Simulation summary

Compound & Space group & Case & Theory & Volume per atom [Å³/atom] & experiment \\
\hline
triclinic ordered ZrTa$_{0.5}$Nb$_{2.5}$O$_6$ & P1, triclinic & - & DFT-r2SCAN & 14.0 & - \\
orthorhombic RhGaS & Pmn2$_1$, orthorhombic & [010] axis strained uniaxially by +1% & DFT-r2SCAN & 16.3 & - \\
AgTlI2 & I4/mcm & at 4 GPa & DFT-PBEsol & 28.2 & AgTlI2 (I4/mcm) at ambient pressure: volume 33.30 Å³/atom (diffraction) \\
SnSi3 & P-4m2 & - & GFN1-xTB (tight binding) & 24.1 & - \\
GaAl7N8 & Cmmm & -1% biaxial strain in the (001) plane & PET-OMat-S (machine-learned potential) & 8.5 & - \\
sodium tin bromide & Cmc21 & (010)-plane biaxial strain: +1% & r2SCAN+rVV10 & 31.9 & - \\
rhombohedral HgIn$_4$Sb$_4$S & R3m, rhombohedral & - & DFT-r2SCAN & 33.6 & - \\
Fr2Cs3RbH6 & Cm & - & DFT-HSE06 & 32.6 & - \\
Cs2AgAs & Cmcm & +3% biaxial strain in the (001) plane & DFT-PBEsol & 36.2 & - \\
tetragonal WPt$_2$Al & P4/mmm, tetragonal & - & DFT (LDA) & 14.3 & - \\
6H-zinc monosulfide & - & - & Stillinger-Weber (force field) & 19.7 & ZnS (16-layer polytype, P63mc): volume 19.78 Å³/atom (diffraction) \\
rhombohedral RbBa$_2$O$_6$At & R$\bar{3}$, rhombohedral & - & DFT-HSE06 & 18.5 & - \\
CuBiW2O8 & P1 & - & HSEsol & 13.1 & volume 13.12 Å³/atom (diffraction) \\
Mg2SiGeO6 & C2/m & - & DFT-r2SCAN & 8.6 & - \\
triclinic ordered LiSnBr$_{0.5}$Cl$_{2.5}$ & P1, triclinic & - & DFT (LDA) & 22.9 & - \\
monoclinic PbCdSn$_2$Se$_4$ & P2/m, monoclinic & +0.8% (001) biaxial strain & BEEF-vdW & 28.5 & - \\
orthorhombic Hf$_3$ZrTi$_2$Au$_3$Cu$_3$ & Cmm2, orthorhombic & [001] axis strained uniaxially by +1.2% & CHGNet 0.3.0 (machine-learned potential) & 17.8 & - \\
tetragonal Cs$_2$ZnH$_4$ & I4/mmm, tetragonal & - & OFR2 & 17.6 & - \\
monoclinic ordered Sn$_{0.4}$Ge$_{0.6}$S$_{0.4}$Te$_{0.6}$ & Cm, monoclinic & - & DFT-HSE06 & 26.9 & - \\
KAuSe2 & P4/mbm & - & DFT-PBEsol & 27.1 & volume 27.16 Å³/atom (diffraction) \\
LuMgNO & P4/mmm & +2% biaxial strain in the (110) plane & DFT-r2SCAN & 12.2 & - \\
HfZnAl2 & Cmmm & - & WC & 16.2 & - \\
orthorhombic W$_2$IrNi & Pmmm, orthorhombic & - & DFT-r2SCAN & 14.1 & - \\
rock-salt radium selenide & - & - & r2SCAN+rVV10 & 39.4 & - \\
tetragonal B$_2$NP & P$\bar{4}$m2, tetragonal & +1% (001) biaxial strain & PET-OMat-S (machine-learned potential) & 8.9 & - \\
zinc-blende CdSe & F-43m & +1% uniaxial strain along [110] & MACE-MPA-0+D3(BJ) (machine-learned potential) & 29.0 & unstrained CdSe (P63mc): volume 28.05 Å³/atom (diffraction) \\
RbAgS & P63/mmc & - & PET-OMAD-S (machine-learned potential) & 26.0 & - \\
monoclinic Hf$_2$SnSe$_5$Te & Cm, monoclinic & - & rVV10 & 27.7 & - \\
Sb4Se4TeS & P2/m & -1.5% biaxial strain in the (001) plane & HSE06+D3(BJ) & 25.3 & - \\
stannite Ag$_2$ZnGeSe$_4$ & - & - & PET-OMat-S (machine-learned potential) & 25.7 & - \\
tetragonal BaEu$_4$La & P4/mmm, tetragonal & - & DFT-HSE06 & 51.7 & - \\
trigonal GaSnSb & P$\bar{3}$m1, trigonal & [1$\bar{1}$00] axis strained uniaxially by -3% & DFT-PBEsol & 30.5 & - \\